{"compound": "Sr₂Sc₂O₅", "space_group": "C2/m", "method": "GGA-PBEsol", "calculated minimum direct energy gap [eV]": 3.443}
{"compound": "Sr₂CuInO₃Se", "space_group": "P4/nmm", "system": "on the lattice of Sr2CuInO3S", "method": "HISS+SOC", "calculated minimum direct energy gap [eV]": 2.528, "expt.": "unstrained Sr2CuInO3Se (P4/nmm): band gap 1.88 eV (powder, diffuse reflectance)"}